Calculated properties

- cubic ordered Al0.75In0.25N (#221): GGA-PBE lattice constant a 4.284 Å
- AlGa5As6 (Cm): GGA-PBE lattice constant a 7.057 Å, lattice constant b 12.22 Å, lattice constant c 7.056 Å, density 4.775 g/cm³, mean distance to the nearest neighbour 2.491 Å, β of the conventional cell 109.5 °
- orthorhombic NbMo3S8 (#44), N_S (site 4 of 4), x_N = 12.5%: PBE+D3(BJ) lattice constant a 3.168 Å, lattice constant b 23.87 Å, lattice constant c 5.493 Å, mean distance from the doped site to its 3 nearest neighbours 1.999 Å, change in volume per atom -1.411 %
- tetragonal Si4Ge3C (#111), ε_biaxial = -3%, strain plane (001): GGA-PBEsol lattice constant a 5.085 Å, lattice constant c 5.355 Å
- A15 Cr3Si: GGA-PBE lattice constant a 4.511 Å, density 6.661 g/cm³, mean distance to the nearest neighbour 2.322 Å, mean distance from Cr to its 14 nearest neighbours 2.621 Å; vs experiment: a = 4.564 Å (A15, X-ray diffraction), density 6.45 g/cm³ (cubic, theoretical density)
- cubic Eu3Sb5O12 (#217): GGA-PBEsol lattice constant a 10.84 Å; vs experiment: a = 11.036 Å (diffraction)
- tetragonal TiAu4 (#87): GGA-PBEsol lattice constant a 6.500 Å, lattice constant c 3.959 Å; vs experiment: a = 6.485, c = 4.002 Å (tI10)
- monoclinic ordered Sn0.5Ge0.5Se2 (#10): PBE+D3(BJ) lattice constant a 5.919 Å, lattice constant b 3.722 Å, lattice constant c 6.467 Å, density 5.913 g/cm³, mean distance to the nearest neighbour 2.620 Å, β of the conventional cell 90.05 °
- Ga3As2Sb (P3m1), Bi substituting for Sb (site 1 of 2), 1 in 6: GGA-PBE lattice constant a 4.196 Å, lattice constant c 20.58 Å, mean distance from the doped site to its 4 nearest neighbours 2.707 Å, change in volume per atom 0.669 %
- orthorhombic Zr3Ag3In2 (#25), Zn_In (site 2 of 2), substituted fraction x = 1/8: GGA-PBEsol lattice constant a 5.056 Å, lattice constant b 5.950 Å, lattice constant c 5.229 Å, mean distance from the doped site to its 12 nearest neighbours 2.988 Å, change in volume per atom -1.290 %
- GaAl2N3 (Cm), Sn substituting for Al (site 2 of 4), 1 in 12: r²SCAN lattice constant a 11.63 Å, lattice constant b 3.164 Å, lattice constant c 7.477 Å, mean distance from the doped site to its 4 nearest neighbours 2.136 Å, change in volume per atom 3.141 %
- trigonal PbSi5C6 (#156), Al_Si (site 1 of 5), substituted fraction x = 1/15: GGA-PBEsol lattice constant a 3.180 Å, lattice constant c 15.86 Å, mean distance from the doped site to its 4 nearest neighbours 2.027 Å, change in volume per atom 0.487 %
- trigonal AgCuCl2 (#156): GGA-PBEsol lattice constant a 3.787 Å, lattice constant c 6.832 Å, density 4.742 g/cm³, mean distance to the nearest neighbour 2.322 Å, mean distance from Ag to its 4 nearest neighbours 2.543 Å
- willemite-II Si3N4, C_N, x_C = 12.5%: GGA-PBE lattice constant a 6.545 Å, mean distance from the doped site to its 3 nearest neighbours 1.828 Å, change in volume per atom 2.413 %
- monoclinic AlB5N6 (#8): rVV10 lattice constant a 13.09 Å, lattice constant b 2.598 Å, lattice constant c 7.110 Å
- BaHfO2S (P4mm), Fe substituting for Hf, 1 in 8: GGA-PBEsol lattice constant a 3.975 Å, lattice constant c 5.997 Å, mean distance from the doped site to its 4 nearest neighbours 1.922 Å, change in volume per atom -1.370 %
- TiNbSi4 (F222): GGA-PBEsol lattice constant a 4.783 Å, lattice constant b 8.258 Å, lattice constant c 8.567 Å, density 4.968 g/cm³, mean distance to the nearest neighbour 2.533 Å, shortest distance between two atoms 2.517 Å
- SrTe, (110)-oriented film, ~9 Å thick: GGA-PBEsol lattice constant a 4.673 Å, lattice constant b 6.609 Å, mean distance to the nearest neighbour 3.208 Å, height between the outermost atoms 7.180 Å
- CrMnAlSb (P21): GGA-PBE lattice constant a 4.958 Å, lattice constant b 4.964 Å, lattice constant c 4.975 Å, density 6.936 g/cm³, mean distance to the nearest neighbour 2.530 Å, β of the conventional cell 91.13 °
- tetragonal SrAgSF (#129): r²SCAN lattice constant a 4.070 Å, lattice constant c 9.110 Å, density 5.425 g/cm³, mean distance to the nearest neighbour 2.585 Å, shortest distance between two atoms 2.480 Å; vs experiment: a = 4.059 Å
- ZrCo2 (Fd-3m), Nb substituting for Zr, 1 in 8: DFT-LDA lattice constant a 6.723 Å, mean distance from the doped site to its 16 nearest neighbours 2.792 Å, change in volume per atom -0.789 %
- orthorhombic TiTa2NbC4 (#65), B_C (next to 1 Nb, 4 Ta and 1 Ti), x_B = 6.25%: r²SCAN lattice constant a 6.292 Å, lattice constant b 8.896 Å, lattice constant c 3.144 Å, mean distance from the doped site to its 6 nearest neighbours 2.236 Å, change in volume per atom 0.546 %
- monoclinic GeSiN2O (#8), Bi_Ge, x_Bi = 16.7%: GGA-PBE lattice constant a 5.687 Å, lattice constant b 9.317 Å, lattice constant c 5.083 Å, mean distance from the doped site to its 4 nearest neighbours 2.179 Å, change in volume per atom 2.797 %
- hexagonal Ta2NbN3 (#174), Zr_Ta (3-fold site), substituted fraction x = 1/12: GGA-PBEsol lattice constant a 5.195 Å, lattice constant c 2.901 Å, mean distance from the doped site to its 3 nearest neighbours 2.098 Å, change in volume per atom 0.471 %